Computed values

| formula | symmetry | system | method | calculated band gap [eV] | experiment |
|---|---|---|---|---|---|
| monoclinic SnGe₇Se₈ | Cm | +2% uniaxial strain parallel to [100] | HSE06@PBE | 1.3 | - |
| tetragonal LiCuPbN₂ | P4̄m2 | 12 GPa | DFT (LDA) | 0.0 | - |
| trigonal Hg₂Sb₂Te₅ | P3̄m1 | ordered P3̄m1 structure with 43% unlike-atom pairs | DFT (LDA) | 0.0 | - |
| cubic SiC₇ | P4̄3m | - | GW (G0W0 from PBE) | 3.8 | - |
| tetragonal Ta₂O₅ (ditantalum pentoxide) | I4/mmm | - | DFT-PBE | 1.6 | Ta2O5 (Amm2): band gap = 4.0 eV (powder, diffuse reflectance) |
| monoclinic SiO₂ (silicon(IV) oxide) | C2/c | -2.25% uniaxial strain parallel to [100] | DFT-PBEsol | 5.5 | unstrained SiO2 (phase not stated): band gap = 9.0 eV (300 K) |
| monoclinic AgCu₅Sn₂ | Pm | - | DFT (LDA) | 0.0 | - |
| orthorhombic Si₂GeO₆ | C222 | - | revPBE | 4.9 | - |
| Lu2GaAlO6 | P-6m2 | - | PBE0@PBE | 5.7 | - |
| hexagonal ScReC₂ | P6₃/mmc | - | BLYP | 0.0 | - |
| trigonal Zn₆S₅Se | P3m1 | - | LAK | 2.7 | - |
| HfTi3O8 | P2/m | -1.5% biaxial strain in the (001) plane | DFT-HSE06 | 3.6 | - |
| cubic Ba₂ZrSnO₆ | Fm3̄m | 8 GPa | HSE06@PBE | 6.6 | BaZr0.5Sn0.5O3 (alloy, Pm-3m) at ambient pressure: band gap = 4.2 eV (UV-vis diffuse reflectance at room temperature) |
| GeSnO3 | Amm2 | at 5 GPa | rSCAN | 2.0 | - |
| cubic CsTlCl₃ (cesium thallium trichloride) | Fm3̄m | - | HSE06@PBE | 1.6 | CsTlCl3 (double perovskite): band gap = 2.5 eV (indirect) |
| zinc-blende indium monoarsenide | - | biaxial ε_∥ = -1.2%, (111) plane | DFT-PBEsol | 0.0 | unstrained InAs (sphalerite, F-43m): band gap = 0.36 eV (at Γ) |